Calculated properties

Experiment gives Cs2TeBr6 (Fm-3m) an optical gap of 2.2 eV (optical).
Task: estimate the BEEF-vdW result for vacancy-ordered double perovskite Cs2TeBr6.
Answer: calculated Eg 2.21 eV

Q: What does evGW0 give for columbite CaNb2O6 (based on the r2SCAN crystal structure)?
A: The calculated Eg is 6.10 eV.